Simulation summary

Compound & Space group & Case & expt. & Functional & Remark & Result \\
\hline
SnGe & Pmm2 & uniaxially strained by -2% along [010] & - & DFT-PBE & - & longest center-to-vertex distance in the Sn coordination polyhedron 2.817 Å; mean ε$_{trans}$ 0.470 % \\
2H-SiC & - & uniaxially strained by -1% along [0001] & - & non-SCC DFTB (tight binding) & - & strain energy E$_s$ 1.738 meV atom⁻¹; uniaxial stress σ (positive in tension) -5.389 GPa \\
B1 ZnO & - & (111) biaxial strain, ε = +2% & unstrained ZnO (P63mc): band gap = 3.44 eV & PW91 & - & calculated lowest direct bandgap 1.592 eV \\
ScCu2 & I4/mmm & at 5 GPa & - & RPBE & - & lowest zone-centre optic mode frequency (negative when imaginary) 170.1 cm⁻¹ \\
InScO$_3$ & R$\bar{3}$ & fixed InGaO$_3$ cell & - & HSEsol & - & calculated E$_g$ 5.38 eV \\
PdCoNi$_2$ & P$\bar{6}$m2 & - & - & DFT (LDA) & - & magnetization M 0.84 μ_B/atom \\
HgZnSe2 & P3m1 & - & - & DFT-PBE & - & lowest zone-centre optic mode frequency (negative when imaginary) 31.45 cm⁻¹ \\
Cs2BaPbCl6 & P4/mmm & - & - & PBE+D3 & - & volume per atom 40.4 Å^3/atom \\
magnetite (Fe$_3$O$_4$) & Fd$\bar{3}$m & - & saturation moment per atom = 0.586 μB (approximate) & AM05 & - & magnetization M 0.57 μ_B/atom \\
Cu$_4$ScGa$_3$O$_8$ & P$\bar{3}$m1 & - & - & DFT-PBEsol & - & average electron effective mass 0.50 m₀ \\
K3Ag3P2 & Pmmm & - & - & SevenNet-0 (machine-learned potential) & - & lowest zone-centre optic mode frequency (negative when imaginary) -100.5 cm⁻¹ \\
Nb$_2$MoN$_3$ & P$\bar{6}$m2 & - & - & SevenNet-l3i5 (machine-learned potential) & - & ΔH$_f$ -0.78 eV/atom \\
GeSb$_2$S$_4$ & - & nanosheet, +1% in-plane biaxial strain & - & PET-MAD-S 1.6 (machine-learned potential) & - & strain energy E$_s$ 0.919 meV atom⁻¹; mean normal membrane stress (tension positive) 0.777 N/m \\
Li$_2$CuAs & Fm$\bar{3}$m & - & - & PW91 & - & ΔH$_f$ -0.36 eV/atom \\
MoSSe & P$\bar{3}$m1 & - & - & PBE0@PBE & - & calculated lowest direct bandgap 2.769 eV \\
SnWO5 & Amm2 & +2% biaxial strain in the (010) plane & - & DFT-PBEsol & - & cell length a 3.884 Å; length of lattice vector b 3.753 Å; c-axis lattice parameter 13.82 Å; mass density 6.305 g/cm3; average nearest-neighbor distance 1.913 Å; shortest O–neighbor distance in the first coordination shell 1.779 Å \\
Pb2CuO2Cl2 & I4/mmm & - & - & DFT (LDA) & - & ΔH$_f$ -1.25 eV/atom \\
BePbF$_4$ & Pnma & - & a = 8.435, b = 5.341, c = 6.875 Å (diffraction, on the paper's own axes) & rev-vdW-DF2 & - & cell length a 8.953 Å; length of lattice vector b 5.366 Å; c-axis lattice parameter 7.234 Å; mass density 5.586 g/cm3; average nearest-neighbor distance 1.685 Å \\
LiCdPO4 & I-4 & - & - & DFT-PBE & - & Hill shear modulus 21.30 GPa; Young's modulus (Voigt–Reuss–Hill average) 56.92 GPa; c$_{11}$ 83.97 GPa; c$_{12}$ 41.75 GPa; c$_{13}$ 49.22 GPa \\
In$_6$NP$_5$ & C222 & - & - & GFN1-xTB (tight binding) & - & Hill shear modulus 25.43 GPa; Young's modulus (Voigt–Reuss–Hill average) 67.67 GPa; VRH Poisson's ratio 0.331; estimated Vickers hardness (empirical correlation) 3.839 GPa; longitudinal acoustic velocity (polycrystalline average) 4.594 km/s; speed of sound (shear waves, polycrystal) 2.311 km/s \\
PbZrO$_2$Se & P4/mmm & under 15 GPa & - & DFT (LDA) & - & calculated E$_g$ 0.76 eV \\
MnFe$_2$CoNi$_8$ & Pmm2 & - & - & PW91 & - & density of states within about 0.4 eV of the Fermi energy 0.836 states/eV per atom; spin polarisation near the Fermi level -35.55 %; largest local spin magnetic moment μ$_{spin}$ 3.253 Bohr magnetons \\
CeRhAg$_2$In$_3$ & P$\bar{4}$m2 & - & - & MACE-MPA-0 (machine-learned potential) & - & ΔH$_f$ -0.22 eV/atom \\
Co2ZnC & Fm-3m & - & - & r2SCAN+rVV10 & - & calculated E$_g$ 0.00 eV \\
LuCu$_5$ & F$\bar{4}$3m & (001) biaxial strain, ε = -1% & - & DFT-PBEsol & - & density of states within about 0.2 eV of the Fermi energy 0.531 states/eV per atom; strain energy E$_s$ 1.361 meV atom⁻¹; mean biaxial stress (tension positive) -1.699 GPa \\
SnGeSeTe & R3m & - & - & rVV10 & - & cell length a 4.287 Å; c-axis lattice parameter 22.07 Å; mass density 5.642 g/cm3; average nearest-neighbor distance 2.892 Å \\
Ga$_5$Al$_3$Se$_8$ & P3m1 & - & - & PBE+D3(BJ) & - & calculated lowest direct bandgap 1.240 eV \\
Mg$_2$SnSiO$_6$ & R3 & (10$\bar{1}$0) biaxial strain, ε = +0.75% & - & rigid-ion Morse (force field) & - & strain energy E$_s$ 1.013 meV atom⁻¹; mean biaxial stress (tension positive) 2.059 GPa \\
ZnHgBr4 & - & sheet & - & DFT-PBE & without LO-TO splitting & highest-frequency Γ mode without LO–TO splitting 148 cm⁻¹ \\
CdZnTe2 & P3m1 & - & - & HSE06@PBE & - & calculated E$_g$ 1.60 eV \\
WTaSiN & Pmm2 & - & - & r2SCAN+rVV10 & doubtful: it includes the strain energy of another functional's geometry & ΔH$_f$ -0.27 eV/atom \\
HfZrTi$_2$O$_8$ & P2 & - & - & DFT-PBEsol & - & volume per atom 11.2 Å^3/atom \\